Cs₄As₃Cl₃ (Cm, no. 8) was studied in GLLB-SC, where its computed bandgap equals 1.2 eV.
Within GGA-PBEsol, MoRe (Cmm2, no. 35) (at a pressure of 3 GPa) is found to have a computed bandgap of 0.0 eV. In the lab, MoRe (phase not stated) at ambient pressure shows a band gap of 0 eV (a metal, no gap).
1T-Li₂MnO₂ (+1% strain applied along the [0001] axis) was studied in SevenNet-l3i5 (machine-learned potential) (remark: without LO-TO splitting), where its top zone-centre optical mode equals 541 1/cm.
ScGaZnO₄ (R3m, no. 160) (in the unit cell of InGaZnO₄) was studied in PBEsol+D3(BJ) (remark: without LO-TO splitting), where its top zone-centre optical mode equals 627 1/cm.
Within GGA-PBEsol, InWO₃ (Pm3̄m, no. 221) (-0.75% strain applied along the [001] axis) is found to have a lowest zone-centre optic mode frequency (negative when imaginary) of 97.74 1/cm.
BaPbHf₂O₆ (P4/mmm, no. 123) ((110) plane strained biaxially by +2.25%, remaining dimensions unchanged) was studied in GGA-PBEsol, where its average in-plane normal stress (+ tensile, − compressive) equals 8.390 GPa.
Within GGA-PBEsol, Ge₂BiSb₃Te₈ (Cm, no. 8) (+3% strain applied along the [010] axis) is found to have a d_max from Sb to its first coordination shell of 3.214 Å and an average strain perpendicular to the loading direction of -1.346 %.
Within PET-OMAD-S (machine-learned potential), an isolated sheet of platinum ditelluride (PtTe₂) (biaxial in-plane strain ε = +1%) (remark: without LO-TO splitting) is found to have a top zone-centre optical mode of 184 1/cm.
SnGeCO (R3m) was studied in SevenNet-0 (machine-learned potential) (remark: without LO-TO splitting), where its top zone-centre optical mode equals 548 1/cm.
Within GGA-PBE, wurtzite InAs (P63mc) is found to have a volume of 30 Å3/atom. Experimentally, InAs (F-43m) has a volume of 27.79 Å³/atom (diffraction).
Within SevenNet-0+D3(BJ) (machine-learned potential), Mg₂CdZn₂O₅ (R3m, no. 160) (uniaxial [112̄0] strain of +2%, laterally clamped) is found to have an energy relative to the unstrained structure of 2.715 meV/atom and a σ_uniaxial (tensile > 0) of 3.348 GPa.
Within rigid-ion Morse (force field), TiGe2O6 (C2) (-1.5% uniaxial strain along [001]) is found to have a σ_uniaxial (tensile > 0) of -0.452 GPa.